With PBE+D3(BJ), we obtain for trigonal Re₂Se₃Te in P3m1 a ρ of 10.09 g cm⁻³, a mean NN distance of 2.554 angstrom, a unit-cell edge length a of 3.288 angstrom, a c of 25.90 angstrom and an average distance from the Re site to its 6 nearest neighbors of 2.577 angstrom. Calculations on cubic FeSrBaH₆ in F4̄3m with GGA-PBEsol yield a ρ of 4.350 g cm⁻³, a mean NN distance of 1.852 angstrom, a unit-cell edge length a of 7.594 angstrom and an average distance from the Sr site to its 12 nearest neighbors of 2.700 angstrom. Calculations on hexagonal Ir₆ScAsP₃ in P6̄ with GGA-PBE yield a ρ of 13.53 g cm⁻³, a mean NN distance of 2.336 angstrom, a unit-cell edge length a of 7.091 angstrom, a c of 3.851 angstrom and a mean first-shell distance at the Ir site of 2.694 angstrom. With GGA-PBEsol, we obtain for monoclinic GaYN₂ in Cm a ρ of 5.459 g cm⁻³, a mean NN distance of 2.034 angstrom, a unit-cell edge length a of 12.20 angstrom, a cell parameter along the b axis of 3.490 angstrom, a c of 8.069 angstrom and a lattice parameter β (conventional cell) of 97.40 degrees. With GGA-PBE, we obtain for BC8 germanium a ρ of 5.480 g cm⁻³, a mean NN distance of 2.480 angstrom, a unit-cell edge length a of 7.061 angstrom and an average distance from the Ge site to its 4 nearest neighbors of 2.526 angstrom. In experiments on it, the density is 5846 kg/m³, or 5.846 g/cm³ (δ, cubic, metastable, decompressed from high pressure) and a = 6.932 Å (BC8, 298 K, metastable, recovered from high pressure, powder X-ray diffraction). Calculations on α-aluminum (initial structure: R3̄m) with GGA-PBE yield a ρ of 2.722 g cm⁻³, a mean NN distance of 2.855 angstrom, a unit-cell edge length a of 4.038 angstrom and a smallest separation between any aluminum atom and another atom of 2.855 angstrom. Experimentally, it has a density of 2.698 g/cm³ (fcc, 298 K) and a = 4.04 Å. Calculations on orthorhombic HfZr₃O₈ in Pmm2 with GGA-PBEsol yield a ρ of 7.285 g cm⁻³, a mean NN distance of 2.070 angstrom, a unit-cell edge length a of 3.579 angstrom, a cell parameter along the b axis of 7.155 angstrom, a c of 5.165 angstrom and an average distance from the Hf site to its 4 nearest neighbors of 2.062 angstrom. Calculations on tetragonal RuZrCa₂O₆ in P4/mmm with r²SCAN yield a ρ of 4.746 g cm⁻³, a mean NN distance of 2.137 angstrom, a unit-cell edge length a of 4.012 angstrom, a c of 8.009 angstrom and an average distance from the Ca site to its 12 nearest neighbors of 2.836 angstrom. Calculations on A15 Cr₃Ge ((001) plane strained biaxially by +1%) with GGA-PBE yield a ρ of 7.768 g cm⁻³, a mean NN distance of 2.364 angstrom, a minimum distance from Cr to its nearest neighbors of 2.279 angstrom, a maximum first-shell Cr–neighbour separation r_max of 2.830 angstrom and a lattice strain Δd/d0 of the (001) planes of -0.587 %. In the lab, unstrained Cr3Ge (cubic, Pm-3n) shows a density of 7.68 g/cm³ (theoretical). Calculations on ScAl4BN6 in P3m1 with GGA-PBE yield a ρ of 3.255 g cm⁻³, a mean NN distance of 1.838 angstrom, a unit-cell edge length a of 3.109 angstrom, a c of 15.10 angstrom and an average distance from the Sc site to its 4 nearest neighbors of 2.038 angstrom. Calculations on rhombohedral Ga₂Al₂PAs₃ in R3m with GGA-PBEsol yield a ρ of 4.208 g cm⁻³, a mean NN distance of 2.418 angstrom, a unit-cell edge length a of 3.971 angstrom, a c of 38.93 angstrom and an average distance from the Al site to its 4 nearest neighbors of 2.433 angstrom. With GGA-PBEsol, we obtain for tetragonal LuLaMgS₄ in I4mm a ρ of 5.155 g cm⁻³, a mean NN distance of 2.482 angstrom, a unit-cell edge length a of 4.607 angstrom, a c of 14.16 angstrom and an average distance from the S site to its 2 nearest neighbors of 2.462 angstrom. With r²SCAN, we obtain for rhombohedral TaNaN₂ in R3̄m a ρ of 6.866 g cm⁻³, a mean NN distance of 2.127 angstrom, a unit-cell edge length a of 3.160 angstrom, a c of 19.46 angstrom and an average distance from the Na site to its 2 nearest neighbors of 2.193 angstrom. Experiment gives it a = 3.13, c = 17.013 Å (293 K, powder X-ray diffraction). Calculations on PbZrO3 in Cmcm with GGA-PBEsol yield a ρ of 8.254 g cm⁻³, a mean NN distance of 2.183 angstrom, a unit-cell edge length a of 8.161 angstrom, a cell parameter along the b axis of 8.266 angstrom, a c of 8.266 angstrom and a mean first-shell distance at the Pb site of 2.758 angstrom. Experiment gives PbZrO3 (Pbam) a density of 8.3 g/cm³. With GGA-PBEsol, we obtain for trigonal Al₂Pt₃Ti in P3̄m1 a ρ of 12.83 g cm⁻³, a mean NN distance of 2.588 angstrom, a unit-cell edge length a of 4.294 angstrom, a c of 5.567 angstrom and a mean first-shell distance at the Pt site of 2.882 angstrom. Calculations on monoclinic TaAsO in C2/m with GGA-PBEsol yield a ρ of 7.498 g cm⁻³, a mean NN distance of 2.099 angstrom, a unit-cell edge length a of 18.61 angstrom, a cell parameter along the b axis of 3.795 angstrom, a c of 7.369 angstrom and a lattice parameter β (conventional cell) of 112.2 degrees.